Within DD-r2SCANH, IrSbS in Pca21 is found to have a calculated min. direct gap of 2.229 eV.
Sc$_2$RuPt in P4/mmm, tetragonal ((100) in-plane biaxial strain of +1%) was studied in r2SCAN, where its frequency of the lowest Γ-point optical mode (negative values denote imaginary frequencies) equals 122.7 1/cm.
Within HSE06, Zr$_2$TiPt in P4/mmm, tetragonal (lattice parameters set to Zr$_2$TiNi values) is found to have a calculated energy band gap of 0.00 eV.
Experimentally, YInO3 (P63cm) has a band gap of 3.8 eV (powder, diffuse reflectance edge). Within HSE06, orthorhombic perovskite YInO$_3$ is found to have a calculated energy band gap of 4.30 eV.
Within HSE06, Hg$_2$GeSiAs$_4$ in I$\bar{4}$, tetragonal (ε_[001] = +1%, uniaxial) is found to have an atomic volume of 24.6 Å^3/atom.
Within r2SCAN, NbPt in P4/mmm, tetragonal (lattice parameters set to NbRh values) is found to have a frequency of the lowest Γ-point optical mode (negative values denote imaginary frequencies) of 163.2 1/cm.
perovskite Ti$_3$AlC was studied in HSE06 (remark: without LO-TO splitting), where its highest phonon wavenumber at q = 0 (without LO–TO splitting) equals 719 1/cm.
Within r2SCAN, Cs$_2$MgI$_3$Cl in Immm, orthorhombic is found to have a static dielectric constant ε$_0$ of 8.3.
Within rev-vdW-DF2, Ag$_2$Bi$_2$O$_2$SSe in P4mm, tetragonal is found to have a conduction-band effective mass of 0.18 mₑ.
Hf$_4$CN$_2$ in I4/mmm, tetragonal was studied in r2SCAN+SOC, where its atomic volume equals 13.5 Å^3/atom.
Within HSE06, SrNa$_2$SiS$_3$Se in Cm, monoclinic is found to have an atomic volume of 23.4 Å^3/atom.
WMoSn in I4/mmm, tetragonal (under an applied pressure of 1.5 GPa) was studied in HSE06, where its calculated energy band gap equals 0.00 eV.
Sn$_2$HfGeN$_4$ in Cm, monoclinic was studied in r2SCAN, where its calculated min. direct gap equals 1.895 eV.
InGaBAlAs$_4$ in Pm, monoclinic was studied in PET-OMAD-S (machine-learned potential), where its frequency of the lowest Γ-point optical mode (negative values denote imaginary frequencies) equals 38.64 1/cm.
Ga2Te5 in I4/m (+3.6% shear strain between [001] and [110]) was studied in PBEsol (remark: without LO-TO splitting), where its highest phonon wavenumber at q = 0 (without LO–TO splitting) equals 227 1/cm.
CaRuCoAs$_2$ in I$\bar{4}$m2, tetragonal was studied in MACE-MPA-0 (machine-learned potential) (remark: doubtful: it relaxed to a cell whose proportions differ from the given one's by over 8%; without LO-TO splitting), where its highest phonon wavenumber at q = 0 (without LO–TO splitting) equals 268 1/cm.
CsRb2MgCl5 in Immm was studied in PBEsol, where its enthalpy of formation equals -2.02 eV atom⁻¹.
Ba$_2$LaBiO$_6$ in C2/m, monoclinic was studied in PET-OMAD-S+D3(BJ) (machine-learned potential), where its atomic volume equals 16.6 Å^3/atom.
InMnGaF$_6$ in P312, trigonal ((0001) in-plane biaxial strain of -3%) was studied in PBEsol0, where its atomic volume equals 16.0 Å^3/atom.
FeSn in Cmmm, orthorhombic was studied in PBEsol, where its net magnetization equals 0.85 Bohr magnetons per atom.
Ca2RuN2 in I4/mmm was studied in HSE06, where its density of states within about 0.2 eV of the Fermi energy equals 0.131 states/eV per atom.
Sr3In2SnGe in Imm2 was studied in HSE06, where its density of states within about 0.2 eV of the Fermi energy equals 0.249 states/eV per atom, its shear modulus (VRH average) equals 25.36 GPa, its Hill-averaged Young's modulus equals 61.91 GPa, its ν (Hill average) equals 0.221, its longitudinal wave speed c$_L$ in a polycrystal equals 3.770 km s⁻¹ and its shear sound speed (polycrystalline) equals 2.257 km s⁻¹.
When ZnS (β, zincblende, F-43m) is measured, the band gap is 3.84 eV. Within HSEsol, 15R-ZnS (remark: doubtful: a label or description may not fit the structure that was computed) is found to have a calculated min. direct gap of 3.282 eV.
Within PBEsol, ordered Mg$_{0.5}$Zn$_{0.5}$Se in P3m1, trigonal is found to have a frequency of the lowest Γ-point optical mode (negative values denote imaginary frequencies) of 50.17 1/cm, a direction-averaged optical dielectric constant of 6.024 and a mean long-wavelength refractive index of 2.454.